Simulation summary

| Formula | Space group | Case | Theory | Remark | Atomic volume [Å³ per atom] | observed |
|---|---|---|---|---|---|---|
| rhombohedral PtS₂ (platinum sulfide) | R3̄m | - | vdW-DF2 | - | 23.3 | PtS2 (P-3m1): volume = 18.26 Å³/atom (diffraction) |
| tetragonal Au-Hg compound AuHg₄ | I4/mmm | - | HSE12s | - | 22.8 | - |
| Ba2BiBr | R-3m | - | rSCAN | - | 43.7 | - |
| trigonal AlAsSiS | P3m1 | (0001) biaxial strain, ε = +0.5% | r2SCAN+D3(BJ) | - | 22.6 | - |
| tetragonal Bi₂Sb₄O₈BrCl | I4/mmm | - | SevenNet-l3i5 (machine-learned potential) | - | 17.0 | - |
| hexagonal Ti₂TaC (titanium tantalum carbide) | P6₃/mmc | at 20 GPa | PET-MAD-S 1.6 (machine-learned potential) | - | 12.9 | - |
| monoclinic Pb₂CdS₂Se | C2/m | - | DFT-PBEsol | - | 24.6 | - |
| rhombohedral COS | R3m | at 2 GPa | HSE06+D3 | - | 18.5 | - |
| AgInSn | R3m | - | PET-OMAD-S (machine-learned potential) | doubtful: it relaxed to a cell whose proportions differ from the given one's by over 8% | 22.5 | - |
| tetragonal MgTiO₃ (magnesium titanium oxide) | P4mm | - | DFT (LDA) | - | 11.6 | MgTiO3 (R-3): volume = 10.25 Å³/atom (diffraction) |
| V3HfCN3 | P4/mmm | - | DFT-PBEsol | - | 9.5 | - |
| triclinic CoNiV₄Se₈ (cobalt nickel vanadium selenide) | P1̄ | at 5 GPa | DFT-PBEsol | - | 15.6 | - |
| rhombohedral LiCo₂IO₆ | R3 | - | DFT-r2SCAN | - | 9.8 | - |
| tetragonal V-Ag compound VAg₈ | I4/mmm | - | DFT-r2SCAN | - | 17.3 | - |
| tetragonal Ir-Ni compound Ir₅Ni₃ | I4̄m2 | (001) biaxial strain, ε = -1.6% | CHGNet 0.3.0 (machine-learned potential) | - | 13.1 | - |
| trigonal Sc₃TeS₂ | P3̄m1 | at 2 GPa | rev-vdW-DF2 | - | 21.5 | - |
| Ti2ZrCo3 | P4/mmm | - | DFT-r2SCAN | - | 13.8 | - |
| orthorhombic Ga₂Te₃ (gallium telluride) | Imm2 | - | CHGNet 0.3.0 (machine-learned potential) | - | 31.7 | - |
| monoclinic C₅H₁₀N₂O₆ | P2₁ | at 6 GPa | r2SCAN+D3(BJ) | - | 7.2 | C5H10N2O6 (P21) at ambient pressure: volume = 9.01 Å³/atom (80 K, diffraction) |
| tetragonal Gd₃S₂F₄ | I4/mmm | uniaxially strained by +3% along [001] | DFT-PBEsol | - | 16.3 | - |
| C5H10N2O5 | C2/c | at 1.5 GPa | PET-OMAD-S+D3(BJ) (machine-learned potential) | - | 7.7 | C5H10N2O5 (C2/c) at ambient pressure: volume = 8.90 Å³/atom (150 K, diffraction) |
| body-centered cubic V | - | (111) biaxial strain, ε = -2% | DFT-r2SCAN | - | 13.1 | unstrained V (Im-3m): volume = 13.88 Å³/atom (diffraction) |
| monoclinic Ge₃As₂Sb | C2/m | (001) biaxial strain, ε = +1.5% | optPBE-vdW | - | 27.3 | - |
| triclinic C₇H₇FN₂S | P1̄ | at 2 GPa | r2SCAN+D3(BJ) | - | 9.0 | - |
| La6Bi3PTe2 | C2/m | - | PET-MAD-S 1.6 (machine-learned potential) | - | 34.4 | - |
| monoclinic CaLa₂TiP₄ (calcium lanthanum titanium phosphide) | P2/m | - | MACE-MPA-0 (machine-learned potential) | - | 23.1 | - |
| monoclinic C₈H₂Cl₄O₄ | C2/m | at 4.5 GPa | HSE06+D3 | - | 12.0 | - |
| Ta2FeZn | P4/mmm | - | OFR2 | - | 14.7 | - |
| Cd4S3Te | Cmmm | - | PET-MAD-S 1.6 (machine-learned potential) | - | 22.1 | - |
| monoclinic Cd₂Zr₃O₈ (cadmium zirconium oxide) | C2/m | - | DFT-PBEsol | - | 14.1 | - |
| tetragonal Pt₅CuP (platinum copper phosphide) | P4/mmm | (001) biaxial strain, ε = -0.75% | DFT-PBEsol | - | 14.5 | - |
| monoclinic Nb₃MoAs₆ (niobium molybdenum arsenide) | Cm | at 6 GPa | PET-OMAD-S (machine-learned potential) | - | 17.2 | - |